Cs2Te (Pnma): theory against experiment

Density. Calculations give 4.09 g/cm³ with r2SCAN meta-GGA, 4.47 g/cm³ with optB86b-vdW, 4.3 g/cm³ with HSEsol, 3.98 g/cm³ with DFT (PBE), 4.48 g/cm³ with r2SCAN+rVV10 and 4.318 g/cm³ with DFT (PBEsol). In the lab it is 4.3 g/cm³ (pycnometric).

Formation energy. Calculations give -1.205 eV/atom with HSE06+D3, -1.03 eV/atom with PET-OMAD-S (machine-learned potential), -1.149 eV/atom with HSEsol, -1.258 eV/atom with r2SCAN+rVV10, -1.033 eV/atom with DFT (PBEsol), -1.025 eV/atom with DFT (PBE), -1.203 eV/atom with SCAN+rVV10, -1.043 eV/atom with PET-OMat-S+D3(BJ) (machine-learned potential), -1.255 eV/atom with PET-MAD-S 1.6 (machine-learned potential), -1.105 eV/atom with optB86b-vdW, -1.205 eV/atom with DFT-LDA and -1.239 eV/atom with r2SCAN meta-GGA. In the lab it is -363 kJ/mol, or -1.254 eV per atom (formation enthalpy, at 298.15 K, by solution calorimetry) and -361.42 kJ/mol, or -1.2486 eV/atom (formation enthalpy, solution calorimetry).

Band gap. Calculations give 1.74 eV with DFT-LDA, 3.40 eV with G0W0 with spin-orbit coupling, 2.65 eV with HSE06 hybrid DFT, 2.26 eV with SCAN+rVV10, 1.77 eV with WC, 1.76 eV with DFT (PBE), 2.56 eV with HSEsol, 1.81 eV with DFT (PBEsol), 2.29 eV with r2SCAN meta-GGA, 2.30 eV with r2SCAN+D3(BJ), 3.37 eV with DD-r2SCANH with spin-orbit coupling, 2.36 eV with r2SCAN+rVV10, 3.66 eV with evGW0 and 3.37 eV with PBE0@PBE. Measurements give 3.3 eV and 3.2 eV (p-type).